With r2SCANh, we obtain for Mg$_{15}$HgTa$_{8}$N$_{24}$ (P1) a mean atomic volume of 13.3 Å³/atom.

With DFT (r2SCAN), we obtain for Nd$_{5}$AsSe$_{5}$ (C2/m) a density of 6.20 g/cm³, a formation energy ΔE$_{cp}$ relative to the most competing phases of 2 meV/atom and a density of states at the Fermi level of 0.30 per eV per atom.

With RPBE, we obtain for the (0001) WOs$_{3}$ surface (P6$_{3}$/mmc) (remark: on (0001), next to Os and W) a ΔE‡(N$_{2}$* dissociation, RPBE) of 1.47 eV, a RPBE activation energy for N$_{2}$ dissociation from the gas phase of 1.18 eV, an E$_{ads}$(dissociated N$_{2}$, adjacent fragments, RPBE) of 0.14 eV and a transition-state energy E$_{TS}$ for dissociative adsorption of N$_{2}$ with the RPBE functional of 1.176 eV.

Calculations on Ti3Cu4 (I4/mmm) (face: (1 0 7)) with r2SCAN, with faces that a learned potential relaxed and DFT didn't yield an energy of formation of a 5 nm nanocrystal based on surface slabs optimised with an ML potential instead of DFT of 0.107 eV per atom.

With r2SCAN+rVV10, we obtain for AgCdInSe$_{3}$ (Cc) a mean atomic volume of 27.9 Å³/atom.

With HSE06, as a correction to r2SCAN, we obtain for the (010) NaGaSe$_{2}$ surface (Pna2$_{1}$) a HSE06 electron affinity of 3.20 eV and an IP (HSE06, most stable facet) of 6.12 eV.

Calculations on the (010) Mg$_{2}$CoTa$_{2}$O$_{8}$ surface (C2/c) (on: anion) with r2SCAN+U yield an anion-site hydrogen adsorption energy ΔE$_{ads}$ of 0.87 eV.

Calculations on Ag$_{2}$PdPt$_{3}$S$_{8}$ (P2/m) with r2SCAN+rVV10 yield an enthalpy of formation of -0.39 eV per atom.

With the study of a defect (r2SCAN, against HSE06's band edges), we obtain for Ga on the Ge site (GaGe) in tetragonal inverse spinel zinc germanate a mid-gap defect formation energy in the most favourable chemical-potential limit of 0.78 eV.

Calculations on the (112) AcCu$_{2}$Zn$_{9}$ surface (I4$_{1}$/amd) with DFT (r2SCAN) yield a surface energy γ of 1.36 J/m2.

With hybrid DFT (HSE06), we obtain for Mg2Cd3Se5 (Cmc21) a magnetization M of 0.00 μB/atom.

With DFT (r2SCAN), we obtain for the (010) wolframite-type scandium niobate surface a VBM depth below vacuum of 7.34 eV.

With DFT (r2SCAN), we obtain for gallium tantalate (Pnc2) an enthalpy of formation of -2.66 eV per atom.

With r2SCAN+rVV10, we obtain for the (010) ordered Mg$_{0.75}$Zn$_{0.25}$S surface (Pmn2$_{1}$) a surface energy γ of 0.66 J/m2.

Calculations on a dilute F solute in ZrTa$_{5}$C$_{6}$ (C2/m) with DFT (r2SCAN) yield an enthalpy of solution of F substituting for C of -2.30 eV, an enthalpy of solution of F substituting for C at the solubility limit of 2.29 eV and a volume change per F atom substituting for C of 5.2 Å^3.

Calculations on Pt12Si5 (P4/n) with DFT (r2SCAN) yield an enthalpy of formation of -0.61 eV per atom.

With DFT (r2SCAN), we obtain for Li3DyPd8Sn4 (Pm-3m) a G-modulus of 37 GPa and a Young's modulus of elasticity of 100 GPa.

Calculations on ScZr7 (P-6m2) with DFT (r2SCAN) yield an enthalpy of formation of 0.00 eV per atom.

With r2SCAN+rVV10, we obtain for Mg2AsN3 (Cmc21) a G-modulus of 77 GPa and a Young's modulus of elasticity of 195 GPa.

With the study of doping limits (r2SCAN, against HSE06's band edges), we obtain for AgAsO$_{3}$ (R$\bar{3}$) an n-type dopability limit below the conduction-band minimum (CBM) of 0.208 eV.

Calculations on CaCu5-type SrPt$_{5}$ with r2SCAN with the RPA's correction yield a RPA-corrected average energy of a set of vacancies of 1.37 eV.

Calculations on Hf$_{2}$CuGe$_{2}$ (C2/m) with DFT (r2SCAN) yield a mean atomic volume of 16.7 Å³/atom.

Calculations on K2HgSnTe4 (I-42m) with DFT (r2SCAN) yield a density of 5.36 g/cm³, a formation energy ΔE$_{cp}$ relative to the most competing phases of -15 meV/atom and a cohesive energy of 2.51 eV per atom.

With r2SCAN+D4, we obtain for tellurium tetrafluoride (P2$_{1}$2$_{1}$2$_{1}$) a mean atomic volume of 14.7 Å³/atom. Measurements on TeF4 (P212121) find a volume of 16.07 Å³/atom (diffraction).

Calculations on Ta$_{4}$Ni$_{2}$C (Fd$\bar{3}$m) with DFT (r2SCAN) yield a calculated E$_{gap}$ of 0.00 eV.

With DFT (r2SCAN), we obtain for Co2FeGa (Fm-3m) a current spin polarization P (majority minus minority) of 92 %, a lowest intraband plasma frequency over all polarization directions of 5.96 eV, a plasma frequency maximized over polarization directions of 5.96 eV, a ρ$_{0λ}$ of 11.1 10⁻¹⁶ Ω m², a resistivity–mean free path product along the most favorable axis of 11.1 10⁻¹⁶ Ω m² and a ρλ along the worst axis of 11.1 10⁻¹⁶ Ω m².

With hybrid DFT (HSE06), we obtain for Ca3Bi2O (Pbam) a calculated E$_{gap}$ of 0.00 eV.

Calculations on Hf$_{3}$N (R$\bar{3}$c) with DFT (r2SCAN) yield an enthalpy of formation of -1.05 eV per atom.

Calculations on Y$_{4}$As$_{3}$S (I4/mmm) with RPBE yield a RPBE-calculated nitrogen adsorption energy ΔE_N* of 0.73 eV.

With band alignment in G0W0 (on r2SCAN's bands), we obtain for the (101) Ti$_{3}$GeO$_{8}$ surface (C222) an IP (G0W0, most stable surface) of 8.39 eV and an electron affinity χ of the lowest-energy surface from G_0W_0 of 4.20 eV.

With DFT (r2SCAN), we obtain for SrLa4ON4 (I4/m) an enthalpy of formation of -1.81 eV per atom.

With r2SCAN+rVV10, we obtain for Ga$_{5}$As$_{3}$Te$_{3}$ (Cm) a magnetization M of 0.00 μB/atom.